Calculated properties

At the DFT (LDA) level, an isolated sheet of Bi2SSe2 (No. 166) (thickness of 2 layers) shows a VBM depth below vacuum of 5.84 eV. According to PBE+D3, the (0001) surface of α-quartz BeF2 (P3121) (7.0 Å film) has a VBM depth below vacuum of 9.72 eV. According to hybrid DFT (HSE06), an isolated sheet of GeBiSbTe4 (No. 160) (1L) (remark: doubtful) has a VBM depth below vacuum of 5.47 eV. At the DFT-PBEsol level, the (10-10) surface of PbSn2SSe2 (P-3m1) (7.3 Å film) shows a VBM depth below vacuum of 4.91 eV. At the r2SCAN+D3(BJ) level, an isolated sheet of lithium hydroxide (LiOH) (No. 129) (thickness of 5 layers) shows a VBM depth below vacuum of 5.21 eV. According to DFT (r2SCAN), the (11-20) surface of Na2PtC2 (P-3m1) (6.8 Å film) has a VBM depth below vacuum of 3.65 eV. According to DFT (r2SCAN), the (010) face of tantalum(V) oxide (Ta2O5) (No. 59) (6.5 Å thick) has a VBM depth below vacuum of 5.87 eV. According to DFT-PBE, the (10-10) surface of TlBiTe2 (R-3m) (5.3 Å film) has a VBM depth below vacuum of 4.69 eV. At the r2SCAN+rVV10 level, an isolated sheet of bismuth telluride chloride (BiTeCl) (No. 186) (thickness of 3 layers) (remark: doubtful) shows a VBM depth below vacuum of 7.09 eV. At the DFT (LDA) level, the (111) face of cuprite (dicopper oxide) (4.9 Å thick) shows a VBM depth below vacuum of 5.56 eV. Experiment gives it an ionisation energy of 5.78 eV ((111) face, 90 K, 6 eV laser photoemission). According to DFT-PBE, a sheet of SnGeS2 has a VBM depth below vacuum of 4.93 eV. At the DFT-PBE level, a thin film exposing the (101) face of lithium magnesium nitride (LiMgN) (thickness of about 12 Å, with substitution of the outermost Li by K) shows a VBM depth below vacuum of 1.40 eV. According to PBEsol+D3, the (0001) face of akimotoite (magnesium metasilicate) (18.3 Å thick) has a VBM depth below vacuum of 4.95 eV. According to SCAN, Al2AsSb(11-20) surface (No. 160) (8.4 Å thick) has a VBM depth below vacuum of 5.29 eV. According to HSE06@PBE, an isolated sheet of indium monosulfide (InS) (No. 194) (1L) has a VBM depth below vacuum of 6.87 eV. According to r2SCAN+D3(BJ), an isolated sheet of gamma-indium monoselenide (1L) has a VBM depth below vacuum of 6.30 eV. At the HSE06@PBE level, Na5LiC6(010) surface (No. 44) (12.1 Å thick) shows a VBM depth below vacuum of 5.62 eV. According to DFT-PBEsol, the (11-20) surface of InGaAsSb (P3m1) (4.4 Å film) has a VBM depth below vacuum of 5.17 eV. At the HSE06@PBE level, orthorhombic zinc germanium nitride(100) surface (No. 33) (13.8 Å thick) shows a VBM depth below vacuum of 6.45 eV. According to PBE+D3(BJ), an isolated sheet of SnPtS2Se2 (No. 6) (1L) (remark: doubtful) has a VBM depth below vacuum of 5.38 eV. At the MS2 level, a sheet of Ga8Se5TeS2 (remark: doubtful) shows a VBM depth below vacuum of 5.69 eV. According to DFT (LDA), AlBAsSb(11-20) surface (No. 160) (7.8 Å thick) has a VBM depth below vacuum of 4.82 eV. According to optB86b-vdW, the (110) surface of zinc-blende SiGe (F-43m) (21.8 Å film, hydrogen-capped) has a VBM depth below vacuum of 4.58 eV. At the DFT-PBEsol level, CdHgTe2(11-20) surface (No. 160) (4.6 Å thick) shows a VBM depth below vacuum of 5.18 eV. According to optB86b-vdW, a sheet of SnSb2S2Te2 (under -0.5% of biaxial strain in its plane) (remark: doubtful) has a VBM depth below vacuum of 4.55 eV. According to HSE06@PBE, the (010) surface of Sr2CN2Cl2 (C2/m) (8.5 Å film) has a VBM depth below vacuum of 5.65 eV. At the DFT-PBEsol level, In3P2Sb(100) surface (No. 119) (8.6 Å thick) shows a VBM depth below vacuum of 4.71 eV. At the optB88-vdW level, the (100) surface of HfO2 (P42/nmc) (8.9 Å film) shows a VBM depth below vacuum of 5.52 eV. At the PW91 level, a sheet of GaSe (under +2% of biaxial strain in its plane) shows a VBM depth below vacuum of 5.80 eV. According to PBE0@PBE, an isolated sheet of LiSbO2 (No. 99) (thickness of 3 layers) has a VBM depth below vacuum of 5.90 eV. At the PBE+D3(BJ) level, a sheet of Hf3TiSe8 (C2/m) (2 layers) (remark: doubtful: the cells may differ in a second way, such as a distortion that only some of them made, so their differences needn't come from the stated change) shows a VBM depth below vacuum of 5.41 eV. According to PBE+D3, the (110) surface of GeSiO4 (I41md) (8.6 Å film) has a VBM depth below vacuum of 8.47 eV.